Computed values

| Formula | Space group | Theory | Remark | Magnetic moment [μ_B/atom] | measured |
|---|---|---|---|---|---|
| PtSi3P2 | P1 | r2SCAN+rVV10 | - | 0.00 | - |
| SrBi4Ti4O15 | Cmc21 | HSE06 hybrid DFT | - | 0.00 | - |
| Ba$_2$W$_3$O$_{10}$ | C2/m | r2SCANh | - | 0.00 | - |
| MgZn3O4 | Pmn21 | HSE06 hybrid DFT | - | 0.00 | - |
| LaMnPN | P4/nmm | r2SCAN meta-GGA | - | 0.47 | - |
| MgSn$_3$ | Pm$\bar{3}$m | DFT (PBEsol) | - | 0.00 | - |
| Ta$_2$CrB$_6$ | P6/mmm | r2SCAN meta-GGA | - | 0.27 | - |
| cadmium(II) telluride | P6$_3$mc | HSE06 hybrid DFT | - | 0.00 | - |
| Tm$_2$GaSi | P2$_1$/m | r2SCAN meta-GGA | 4f moments left out; the magnetic order is undecided | 0.07 | - |
| Lu2Mo3O12 | Pbcn | r2SCAN meta-GGA | - | 0.00 | - |
| NaGd$_2$Te$_3$ | C2/m | r2SCAN meta-GGA | - | 0.00 | - |
| Sr$_2$CdBr$_6$ | P$\bar{3}$ | r2SCAN+rVV10 | - | 0.00 | - |
| Tl$_4$Mg$_3$F$_{10}$ | I4/mmm | HSE06+D3 | - | 0.00 | - |
| Y3RuAl3Si2 | P-62m | r2SCAN meta-GGA | - | 0.00 | - |
| HgZn2Te3 | Cc | r2SCAN+rVV10 | - | 0.00 | - |
| Co7Pd6 | R-3m | r2SCAN meta-GGA | - | 1.20 | - |
| ZrCu4Ag | F-43m | r2SCAN meta-GGA | - | 0.00 | - |
| LiIn$_3$P$_2$S$_2$ | Fmm2 | r2SCAN meta-GGA | - | 0.00 | - |
| Lu2Mn2O7 | Fd-3m | r2SCAN+U | - | 0.55 | saturation moment per atom 0.4727 μB (powder, 5 K, magnetization versus field) |
| Ti$_2$NbBi | P4/mmm | r2SCAN meta-GGA | - | 0.00 | - |
| Hf3OsCu2 | P-3m1 | r2SCAN meta-GGA | - | 0.00 | - |
| strontium pentafluoroaluminate | P2$_1$/c | r2SCAN+rVV10 | - | 0.00 | - |
| δ-Ni$_2$Al$_3$ | P$\bar{3}$m1 | r2SCAN meta-GGA | - | 0.00 | - |
| ZrS3 | P21/m | r2SCAN+D4 | - | 0.00 | - |
| cubic Laves phase GdRh$_2$ | - | r2SCAN meta-GGA | - | 2.34 | saturation moment per atom 2.27 μB (cubic Laves) |
| LaMoO4 | C2/c | r2SCAN meta-GGA | - | 0.00 | - |
| Ti$_2$ON$_2$ | P1 | r2SCAN meta-GGA | - | 0.00 | - |
| V8Rh | I4/mmm | r2SCAN meta-GGA | the magnetic order is undecided | 0.00 | - |
| Sc$_2$PdS | Cmcm | r2SCAN+rVV10 | - | 0.00 | - |
| Cu$_2$InAlSe$_2$S$_2$ | P1 | HSEsol | - | 0.00 | - |
| CuMn2(PO4)3 | P-1 | r2SCAN meta-GGA | - | 0.00 | - |
| Li$_6$MgSn$_2$ | Pnnm | r2SCAN meta-GGA | - | 0.00 | - |